Calculated properties

Task: estimate the linear response in PBEsol result for L12 MgAg3.
Answer: λ 0.18

Q: What does linear response in PBEsol give for Zr2TiMoGe2 [Immm]?
A: The λ is 0.30.

Task: estimate the linear response in PBEsol result for LiGe2P2 [R-3m].
Answer: λ 0.57

Q: What does linear response in r2SCAN give for BaIr2BP [I4mm]?
A: The λ is 0.23.

Task: estimate the linear response in PBEsol result for titanium phosphide (TiP) [P6_3/mmc].
Answer: λ 0.16

Task: estimate the linear response in PBEsol result for AuBe [P213].
Answer: λ 0.60
Experiment gives it an electron–phonon coupling constant of 0.54 (cubic FeSi-type B20, by McMillan's formula, specific heat and McMillan inversion).

Q: What does linear response in PBEsol give for La2Cu2In [P4/mbm]?
A: The λ is 0.61.

Q: What does linear response in PBEsol give for TaMoN [P4/nmm]?
A: The λ is 0.38.

Q: What does linear response in PBEsol give for LuCu4Ag [F-43m]?
A: The λ is 0.28.

Task: estimate the linear response in PBEsol result for Pd2AgH2 [P-3m1].
Answer: λ 0.35

Task: estimate the linear response in PBEsol result for CuPSe3 [P-31m].
Answer: λ 1.22

Task: estimate the linear response in PBEsol result for Li2Cu3Al [R-3m].
Answer: λ 0.29